{"compound": "CrPt2Al4", "space_group": "C2/m", "system": "germanium on the aluminum site (Ge_{Al}) (11-fold site), 1 in 24", "method": "PBEsol", "lattice parameter a [angstrom]": 7.347, "unit-cell parameter b [angstrom]": 4.242, "c-axis length [angstrom]": 7.224, "average distance from the dopant site to its 11 nearest neighbors [angstrom]": 2.789, "atomic volume change ΔΩ/Ω0 [%]": 0.068}
{"compound": "InSiTe3", "space_group": "P-31m", "system": "platinum on the silicon site (Pt_{Si}), 1 in 6", "method": "rVV10", "lattice parameter a [angstrom]": 7.204, "c-axis length [angstrom]": 7.130, "average distance from the dopant site to its 4 nearest neighbors [angstrom]": 2.553, "atomic volume change ΔΩ/Ω0 [%]": -0.821}
{"compound": "Sc2Ge3S3Te3", "space_group": "R3m", "system": "manganese on the scandium site (Mn_{Sc}) (3-fold site), 1 in 6", "method": "rVV10", "lattice parameter a [angstrom]": 3.956, "c-axis length [angstrom]": 63.02, "average distance from the dopant site to its 3 nearest neighbors [angstrom]": 2.425, "atomic volume change ΔΩ/Ω0 [%]": -0.315}
{"compound": "TiIrP", "space_group": "P31m", "system": "S substituting for P (9-fold site), 1 in 9", "method": "r2SCAN", "lattice parameter a [angstrom]": 6.215, "c-axis length [angstrom]": 3.793, "average distance from the dopant site to its 9 nearest neighbors [angstrom]": 2.526, "atomic volume change ΔΩ/Ω0 [%]": 0.806}
{"compound": "ordered In0.5Al0.5N", "space_group": "Pmm2", "system": "silicon on the indium site (Si_{In}) (site 1 of 2), 1 in 12", "method": "r2SCAN", "lattice parameter a [angstrom]": 3.267, "unit-cell parameter b [angstrom]": 10.00, "c-axis length [angstrom]": 4.616, "average distance from the dopant site to its 4 nearest neighbors [angstrom]": 1.782, "atomic volume change ΔΩ/Ω0 [%]": -1.653}
{"compound": "LiCu2Si", "space_group": "Fm-3m", "system": "silver on the copper site (Ag_{Cu}), 1 in 16", "method": "r2SCAN", "lattice parameter a [angstrom]": 5.739, "average distance from the dopant site to its 8 nearest neighbors [angstrom]": 2.549, "atomic volume change ΔΩ/Ω0 [%]": 1.980}
{"compound": "Ta2PdS6", "space_group": "C2/m", "system": "vanadium on the tantalum site, 25% V", "method": "r2SCAN+D3(BJ)", "lattice parameter a [angstrom]": 11.81, "unit-cell parameter b [angstrom]": 3.226, "c-axis length [angstrom]": 9.882, "average distance from the dopant site to its 7 nearest neighbors [angstrom]": 2.422, "atomic volume change ΔΩ/Ω0 [%]": -2.448}
{"compound": "La2GeBr2", "space_group": "P-3m1", "system": "tin on the germanium site (Sn_{Ge}), 1 in 7", "method": "r2SCAN+D3(BJ)", "lattice parameter a [angstrom]": 4.440, "c-axis length [angstrom]": 9.866, "average distance from the dopant site to its 6 nearest neighbors [angstrom]": 3.169, "atomic volume change ΔΩ/Ω0 [%]": 0.845}
{"compound": "V2Si2O7", "space_group": "C2/m", "system": "B substituting for Si, 1 in 6", "method": "r2SCAN", "lattice parameter a [angstrom]": 6.046, "unit-cell parameter b [angstrom]": 8.221, "c-axis length [angstrom]": 4.637, "average distance from the dopant site to its 4 nearest neighbors [angstrom]": 1.489, "atomic volume change ΔΩ/Ω0 [%]": -4.371}
{"compound": "ordered PbS0.125Se0.75Te0.125", "space_group": "Cmmm", "system": "chlorine on the selenium site (Cl_{Se}) (site 2 of 2), 1 in 12", "method": "r2SCAN", "lattice parameter a [angstrom]": 8.773, "unit-cell parameter b [angstrom]": 24.82, "c-axis length [angstrom]": 4.387, "average distance from the dopant site to its 6 nearest neighbors [angstrom]": 3.191, "atomic volume change ΔΩ/Ω0 [%]": 0.375}
{"compound": "Ti3NbC2N2", "space_group": "R3m", "system": "phosphorus on the carbon site (P_{C}) (next to 6 Ti), 1 in 8", "method": "r2SCAN", "lattice parameter a [angstrom]": 3.090, "c-axis length [angstrom]": 30.29, "average distance from the dopant site to its 6 nearest neighbors [angstrom]": 2.319, "atomic volume change ΔΩ/Ω0 [%]": 3.083}
{"compound": "Ag2In2GeSe6", "space_group": "Cc", "method": "r2SCAN", "lattice parameter a [angstrom]": 12.88, "unit-cell parameter b [angstrom]": 7.593, "c-axis length [angstrom]": 12.82, "measured": "a = 12.692, b = 7.492, c = 12.644 Å (on the paper's own axes)"}
{"compound": "TaRhNiCu", "space_group": "I-4m2", "method": "r2SCAN", "lattice parameter a [angstrom]": 3.815, "c-axis length [angstrom]": 7.286, "ρ_calc [g/cm^3]": 12.72, "mean distance to the closest neighbouring atom [angstrom]": 2.637, "min. internuclear distance [angstrom]": 2.637}
{"compound": "Sc2InSe", "space_group": "P6_3/mmc", "method": "r2SCAN", "lattice parameter a [angstrom]": 3.689, "c-axis length [angstrom]": 15.29, "ρ_calc [g/cm^3]": 5.229, "mean distance to the closest neighbouring atom [angstrom]": 2.772, "min. internuclear distance [angstrom]": 2.675}
{"compound": "CaCo6Sb4", "space_group": "P-6m2", "method": "r2SCAN", "lattice parameter a [angstrom]": 7.189, "c-axis length [angstrom]": 4.039}
{"compound": "TiMo3S2Se6", "space_group": "Cm", "system": "arsenic on the sulfur site (As_{S}) (next to 3 Mo), 1 in 4", "method": "r2SCAN+D3(BJ)", "lattice parameter a [angstrom]": 25.64, "unit-cell parameter b [angstrom]": 3.324, "c-axis length [angstrom]": 5.777, "average distance from the dopant site to its 3 nearest neighbors [angstrom]": 2.512, "atomic volume change ΔΩ/Ω0 [%]": 0.065}
{"compound": "Mg2RhCoSb2", "space_group": "C2/c", "method": "r2SCAN", "lattice parameter a [angstrom]": 8.561, "unit-cell parameter b [angstrom]": 12.40, "c-axis length [angstrom]": 6.016}
{"compound": "Sc2Ti2Ir3", "space_group": "C2/m", "method": "r2SCAN", "remark": "doubtful: a label or description may not fit the structure that was computed", "lattice parameter a [angstrom]": 7.573}
{"compound": "Ag3BiTe4", "space_group": "C2/m", "system": "P substituting for Te (next to 4 Ag and 2 Bi), 1 in 12", "method": "r2SCAN", "lattice parameter a [angstrom]": 11.71, "unit-cell parameter b [angstrom]": 8.463, "c-axis length [angstrom]": 4.381, "average distance from the dopant site to its 6 nearest neighbors [angstrom]": 2.780, "atomic volume change ΔΩ/Ω0 [%]": -2.851}
{"compound": "tetragonal BaTiO3", "space_group": "P4mm", "system": "Lu substituting for Ba, 1 in 8", "method": "r2SCAN", "lattice parameter a [angstrom]": 3.981, "c-axis length [angstrom]": 4.021, "atomic volume change ΔΩ/Ω0 [%]": -1.595}
{"compound": "Ag3BrI2", "space_group": "Cm", "method": "r2SCAN", "lattice parameter a [angstrom]": 7.884, "unit-cell parameter b [angstrom]": 13.77, "c-axis length [angstrom]": 4.596}
{"compound": "LiMnPO4", "space_group": "Cmcm", "system": "Al substituting for Mn, 1 in 4", "method": "PBEsol", "remark": "not the ground state", "lattice parameter a [angstrom]": 5.517, "unit-cell parameter b [angstrom]": 8.309, "c-axis length [angstrom]": 6.117, "average distance from the dopant site to its 6 nearest neighbors [angstrom]": 1.976, "atomic volume change ΔΩ/Ω0 [%]": -3.184}
{"compound": "Rb5CoTeO2", "space_group": "P4/mmm", "system": "Cs substituting for Rb (10-fold site), 1 in 20", "method": "r2SCAN", "lattice parameter a [angstrom]": 5.685, "c-axis length [angstrom]": 9.243, "average distance from the dopant site to its 2 nearest neighbors [angstrom]": 2.945, "atomic volume change ΔΩ/Ω0 [%]": 0.851}
{"compound": "zinc oxide", "system": "tantalum on the zinc site (Ta_{Zn}), 1 in 18", "method": "r2SCAN", "lattice parameter a [angstrom]": 3.294, "c-axis length [angstrom]": 5.299, "average distance from the dopant site to its 4 nearest neighbors [angstrom]": 1.888, "atomic volume change ΔΩ/Ω0 [%]": 4.738}
{"compound": "Mg2PN3", "space_group": "Cmc21", "system": "As substituting for P, 8.33% As", "method": "HSE06", "lattice parameter a [angstrom]": 9.732, "unit-cell parameter b [angstrom]": 5.654, "c-axis length [angstrom]": 4.732, "average distance from the dopant site to its 4 nearest neighbors [angstrom]": 1.773, "atomic volume change ΔΩ/Ω0 [%]": 0.966}
{"compound": "Pb2CGe", "space_group": "R3m", "method": "PBEsol", "lattice parameter a [angstrom]": 4.047, "c-axis length [angstrom]": 20.95, "ρ_calc [g/cm^3]": 8.367, "mean distance to the closest neighbouring atom [angstrom]": 2.413, "min. internuclear distance [angstrom]": 2.283}
{"compound": "Ca3Ga2Ge4", "space_group": "C2/m", "method": "r2SCAN", "lattice parameter a [angstrom]": 12.02, "unit-cell parameter b [angstrom]": 4.058, "c-axis length [angstrom]": 8.730}
{"compound": "Pd2S3", "space_group": "Pmmn", "method": "r2SCAN+D3(BJ)", "lattice parameter a [angstrom]": 5.709, "unit-cell parameter b [angstrom]": 5.793, "c-axis length [angstrom]": 6.369}
{"compound": "LaNiRuGe2", "space_group": "F222", "method": "r2SCAN", "lattice parameter a [angstrom]": 5.797, "unit-cell parameter b [angstrom]": 5.798, "c-axis length [angstrom]": 10.77, "ρ_calc [g/cm^3]": 8.148, "mean distance to the closest neighbouring atom [angstrom]": 2.577, "average distance from Ni to its 4 nearest neighbors [angstrom]": 2.415}
{"compound": "Ni4AuIn", "space_group": "F-43m", "system": "tin on the gold site (Sn_{Au}), 1 in 4", "method": "r2SCAN", "remark": "not the ground state; doubtful", "lattice parameter a [angstrom]": 6.812, "average distance from the dopant site to its 16 nearest neighbors [angstrom]": 2.863, "atomic volume change ΔΩ/Ω0 [%]": 1.371}
{"compound": "cesium tetrabromogallate", "space_group": "Pnma", "method": "PBEsol", "lattice parameter a [angstrom]": 12.15, "unit-cell parameter b [angstrom]": 7.400, "c-axis length [angstrom]": 10.07}
{"compound": "ordered CdSe0.5Te0.5", "space_group": "Pmc2_1", "system": "arsenic on the selenium site (As_{Se}), 1 in 8", "method": "r2SCAN", "lattice parameter a [angstrom]": 4.485, "unit-cell parameter b [angstrom]": 7.738, "c-axis length [angstrom]": 7.347, "average distance from the dopant site to its 4 nearest neighbors [angstrom]": 2.592, "atomic volume change ΔΩ/Ω0 [%]": -0.223}